Computed values

Al4PBiSb2 (R3m) by DFT (PBEsol) => mean atomic volume 27.5 A^3/atom
Cs2MnI5Br (I4mm) by HSE03 => mean atomic volume 42.9 A^3/atom
ordered CdS0.2Se0.8 (I-4) by DFT (r2SCAN) => mean atomic volume 28.1 A^3/atom
Mn4Ce4SiGe3 (I4mm) by HISS => mean atomic volume 18.9 A^3/atom
Y3AlN4 (R3m) by MACE-MPA-0 (machine-learned potential) => mean atomic volume 16.7 A^3/atom
YLa (P-6m2) by DFT (PBEsol) => mean atomic volume 32.9 A^3/atom
Nb3As (Pm-3n) by DFT (r2SCAN) => mean atomic volume 16.8 A^3/atom [experimental value: Nb3As (P42/n): volume = 17.22 Å³/atom (diffraction)]
InAlSb2 (Pmm2) by optB88-vdW => mean atomic volume 33.0 A^3/atom
Ga2CuLiSe4 (I-42m) by PET-OMAD-S (machine-learned potential) => mean atomic volume 22.0 A^3/atom
ordered In0.5Al0.5P (R3m) by DFT-LDA => mean atomic volume 22.4 A^3/atom
BiAg3Te4 (C2/m) by DFT (r2SCAN) => mean atomic volume 27.9 A^3/atom
SnRhNb (F-43m) by PET-MAD-S 1.6 (machine-learned potential) => mean atomic volume 19.5 A^3/atom [experimental value: volume = 19.21 Å³/atom (diffraction)]
Cu2Ni3Co (P2/m) by MACE-MPA-0 (machine-learned potential) => mean atomic volume 11.3 A^3/atom
BiY3O (Pm-3m) by AM05 => mean atomic volume 21.5 A^3/atom
SnO2 (Ama2) by DFT (PBEsol) => mean atomic volume 22.4 A^3/atom [experimental value: SnO2 (P42/mnm): volume = 11.92 Å³/atom (diffraction)]
Tl2MgCaBr3Cl3 (P1) by MACE-MPA-0 (machine-learned potential) (remark: doubtful: the cells may differ in a second way, such as a distortion that only some of them made, so their differences needn't come from the stated change) => mean atomic volume 30.4 A^3/atom
Ag8Ni (I4/mmm) by DFT (r2SCAN) => mean atomic volume 16.5 A^3/atom
ZnTl2MgF6 (Fm-3m) by MS2 => mean atomic volume 13.8 A^3/atom
Au2YSi2 (I4/mmm) by PET-OMat-S (machine-learned potential) => mean atomic volume 18.7 A^3/atom
Ga4AlP5 (I-4) by DFT-LDA => mean atomic volume 19.7 A^3/atom
GaZnIr2 (P4/mmm) by DFT (PBEsol) => mean atomic volume 13.5 A^3/atom
NbLaSi3 (P6_3/mmc) by DFT (PBEsol) => mean atomic volume 19.0 A^3/atom
TiAl (P4/mmm) by PET-OMAD-S (machine-learned potential) => mean atomic volume 16.3 A^3/atom
CaCdCu4O6 (Pmm2), +1.5% biaxial strain in the (100) plane by DFT (r2SCAN) => mean atomic volume 12.2 A^3/atom